Calculated properties

Crystal  Space group  System  Theory  Remark  Result  experiment
Mg4LaSi3  P4/mmm  on the lattice of Mg4LaGa3  r2SCAN+SOC  -  calculated band gap 0.0 eV  -
GaCdAsS  R3m, No. 160  (0001) in-plane biaxial strain of +1%  r2SCAN  -  calculated smallest direct gap 0.919 eV  -
YCa2SbO6  R3  -  PBEsol  -  bulk modulus 139 GPa  -
Co4Hf3Ga intermetallic  Im-3m, No. 229  -  MACE-MPA-0 (machine-learned potential)  -  volume 15 Å³/atom  -
LuBa2PO6  Fm-3m, No. 225  (001) in-plane biaxial strain of -0.8%  PBEsol  -  energy relative to the unstrained cell 1.647 meV/atom; mean in-plane stress, positive in tension -2.694 GPa  -
K2TeBr4I2  I4/m, No. 87  -  SOGGA11  -  mean electron mass 1.20 m_e  -
Al2PSb  Cm  -  OFR2  -  energy of formation -0.4 eV/atom  -
SnCdSe2  Pmmn  -  rVV10  doubtful  extinction coefficient at 589 nm 2.679  -
scandium oxide Sc2O3  C2/m, No. 12  -  PET-OMat-S (machine-learned potential)  -  volume 12 Å³/atom  Sc2O3 (Ia-3): volume 11.92 Å³/atom (diffraction)
Y3Pd2Ga intermetallic  P4/mmm, No. 123  -  r2SCAN  -  phonon-limited resistivity at 300 K 23 μΩ cm  -
tetragonal BaO2  I4/mmm  +1.2% shear strain between [001] and [110]  r2SCAN  -  lowest optical phonon at the zone centre (negative if imaginary) 168.7 cm⁻¹; mean electronic relative permittivity 3.357; long-wavelength refractive index (mean over directions) 1.832  unstrained BaO2 (I4/mmm): refractive index 1.85 (at 589 nm, greatest principal value)
CaPtZn2 intermetallic  P4/mmm, No. 123  -  HSE06  -  volume 18 Å³/atom  -
indium gallium aluminum antimonide InGaAlSb3  Cc, No. 9  -  LDA  -  energy of formation -0.1 eV/atom  -
EuLiSF  P4/nmm  -  HSE06  -  volume 17 Å³/atom  -
K2Cd2OSe2  C2/m  -3% biaxial strain in the (010) plane  r2SCAN  without LO-TO splitting  top optical phonon 612 cm-1  -
D022 VPt3  I4/mmm  +1.5% uniaxial strain along [110]  HSEsol  -  density of states within about 0.2 eV of the Fermi level 0.556 states/eV per atom; spin polarisation near the Fermi level 55.26 %; largest spin moment on one atom 1.788 μB; energy relative to the unstrained cell 3.370 meV/atom; uniaxial stress, positive in tension 4.872 GPa  unstrained VPt3 (phase not stated): ordered moment 1 μB (for V, 1.7 K, atomically ordered)